AgPdZr (I4mm) / r²SCAN / compression modulus: 143 GPa
ScZr2In3 (Cmmm), -2.4% biaxial strain in the (010) plane / MACE-MPA-0 (machine-learned potential) / volume per atom: 22 Å³/atom
C6H8N2O2 (P21/c), at 0.5 GPa / HSE06+D3 / a-axis lattice constant: 3.951 Å / length of lattice vector b: 8.809 Å / unit cell dimension c: 8.814 Å / density: 1.553 g cm⁻³ / mean NN distance: 1.161 Å / shortest center-to-vertex distance in the C coordination polyhedron: 1.082 Å [lab value: C6H8N2O2 (P21/c): a = 3.997, b = 8.918, c = 8.925 Å (single crystal, 173 K, single-crystal X-ray diffraction, on the paper's own axes)]
Sc3Ga2Al2N7 (R3m) / r²SCAN / reciprocal of the direction-averaged inverse hole effective mass: 0.609 m_0
NbIrGe (P-42m) / r²SCAN / density: 10.83 g cm⁻³ / mean NN distance: 2.599 Å / a-axis lattice constant: 6.121 Å / unit cell dimension c: 5.859 Å / Nb-site bond distance averaged over the first neighbor shell: 2.715 Å
O6Sr2TiW (C2/m), -0.8% strain applied along the [100] axis / GGA-PBEsol / volume per atom: 12 Å³/atom
Ge4Ni4Ti3 (Immm) / r²SCAN / formation enthalpy: -0.6 eV/atom
CHfN4Zr4 (R3m), +1% strain applied along the [1-100] axis / vdW-DF-C09 / DOS near E_F (about ±0.2 eV): 0.311 states/eV per atom
Ge5Te6 (R-3m), +1% biaxial strain parallel to (0001) / TASK / DOS near E_F (about ±0.4 eV): 0.414 states/eV per atom
Cu2Se3Si (P21/c), +1.5% biaxial strain parallel to (001) / GGA-PBEsol / calculated energy band gap: 0.7 eV
CoGe2Pd3 (P3m1) / PET-OMat-S (machine-learned potential) / C44: 36.97 GPa / Hill-averaged Poisson ratio: 0.417 / isotropic aggregate V_P: 4.145 km/s / speed of sound (shear waves, polycrystal): 1.562 km/s / Θ_D (elastic): 215.6 K
V3Mn2ReCo3Pt3 (P-1), +1.5% biaxial strain in the (100) plane / r²SCAN (remark: doubtful) / DOS near E_F (about ±0.4 eV): 0.715 states/eV per atom / spin polarization near E_F: -40.19 % / maximum local spin moment: 3.619 Bohr magnetons / strain energy E_s: 6.896 meV/atom / mean biaxial stress (tension positive): 5.221 GPa
CuInNi8Sn2 (P3m1) / HSE06 / DOS near E_F (about ±0.4 eV): 0.447 states/eV per atom
Ca6Cr2O (Fm-3m) / GGA-PBEsol (remark: not the ground state) / formation enthalpy: -0.2 eV/atom
Al4CdCoO8 (F-43m) / HLE17 / net spin moment: 0.2 Bohr magnetons per atom
C6H8I4Hg2N2 (P-1) / r2SCAN+D3(BJ) / arithmetic mean of the Voigt and Reuss shear moduli: 4.37 GPa / E_VRH: 11.36 GPa / Hill-averaged Poisson ratio: 0.298